At the DFT (PBE) level, intermetallic NiCu3Al6 (P3m1) shows an average volume per atom of 14.7 Å³/atom.
According to MEAM (force field), wurtzite AlN (P63mc) (+0.5% uniaxial strain along [1-100]) has an average volume per atom of 10.5 Å³/atom. Experiment gives unstrained AlN (P63mc) a volume of 10.43 Å³/atom (diffraction).
According to DFT-LDA, Ba2F2ClI (P4mm) (+1% uniaxial strain along [110]) has an average volume per atom of 24.5 Å³/atom.
At the DFT (r2SCAN) level, Hf3ZrO8 (Cmmm) (at 5 GPa) shows an average volume per atom of 10.5 Å³/atom.
At the PET-OMat-S (machine-learned potential) level, Sm2AuAgSb4 (samarium gold silver antimonide) (P-4m2) (remark: not the ground state) shows an average volume per atom of 25.2 Å³/atom.
At the PET-OMat-S (machine-learned potential) level, intermetallic Ni2GaAl2 (P3m1) shows an average volume per atom of 13.8 Å³/atom.
At the optB88-vdW level, ScInAl2N4 (I-4) shows an average volume per atom of 12.7 Å³/atom.
At the PET-MAD-S 1.6 (machine-learned potential) level, InAl5P6 (indium aluminum phosphide) (Pmm2) shows an average volume per atom of 21.3 Å³/atom.
According to MACE-MPA-0 (machine-learned potential), intermetallic Rh2Cu (I4/mcm) (+0.5% biaxial strain in the (100) plane) has an average volume per atom of 13.7 Å³/atom.
At the DFT (PBEsol) level, hexagonal CdTe shows an average volume per atom of 34.4 Å³/atom. Measurements on CdTe (F-43m) find a volume of 34.01 Å³/atom (diffraction).
At the DFT (PBEsol) level, Au2InSn2Sb (gold indium tin antimonide) (P-4m2) shows an average volume per atom of 24.7 Å³/atom.
At the WC level, CdZnSSe (P3m1) shows an average volume per atom of 23.5 Å³/atom.
According to PBE+D3(BJ), TaMo3Se8 (tantalum molybdenum selenide) (P-6m2) (+1.6% biaxial strain in the (0001) plane) has an average volume per atom of 20.7 Å³/atom.
According to MACE-MPA-0 (machine-learned potential), K4SbTaO6 (P3) has an average volume per atom of 17.9 Å³/atom.
According to GFN1-xTB (tight binding), ordered Sn0.25Si0.25Ge0.5 (P3m1) has an average volume per atom of 25.5 Å³/atom.
At the SevenNet-0 (machine-learned potential) level, CSi9 (Cm) (-2.4% uniaxial strain along [001]) shows an average volume per atom of 17.8 Å³/atom.
At the PBE+D3(BJ) level, wurtzite InSb (P63mc) (+1% biaxial strain in the (11-20) plane) shows an average volume per atom of 35.5 Å³/atom. As measured, unstrained InSb (F-43m) has a volume of 33.98 Å³/atom (diffraction).
At the DFT (PBEsol) level, Mg3Ag2P2S (P4/mmm) shows an average volume per atom of 17.6 Å³/atom.
At the PET-OMat-S (machine-learned potential) level, cubic Co3O4 (-1.5% biaxial strain in the (001) plane) shows an average volume per atom of 9.5 Å³/atom. As measured, unstrained Co3O4 (Fd-3m) has a volume of 9.37 Å³/atom (diffraction).
According to DFT (PBEsol), K3CuCr2O8 (P-3m1) has an average volume per atom of 14.3 Å³/atom.
According to SevenNet-l3i5 (machine-learned potential), Nb3Sb (niobium antimonide) (Pm-3n) (+0.8% biaxial strain in the (001) plane) has an average volume per atom of 18.9 Å³/atom. Measurements on unstrained Nb3Sb (Pm-3n) find a volume of 18.24 Å³/atom (diffraction).
At the DFT (PBE) level, FeMoPPb (Pm) shows an average volume per atom of 16.7 Å³/atom.
According to DFT-LDA, InAl5N6 (indium aluminum nitride) (P3m1) has an average volume per atom of 11.0 Å³/atom.
At the DFT (PBE) level, intermetallic PdAg4Cd2In (R-3m) (at 3 GPa) shows an average volume per atom of 18.3 Å³/atom.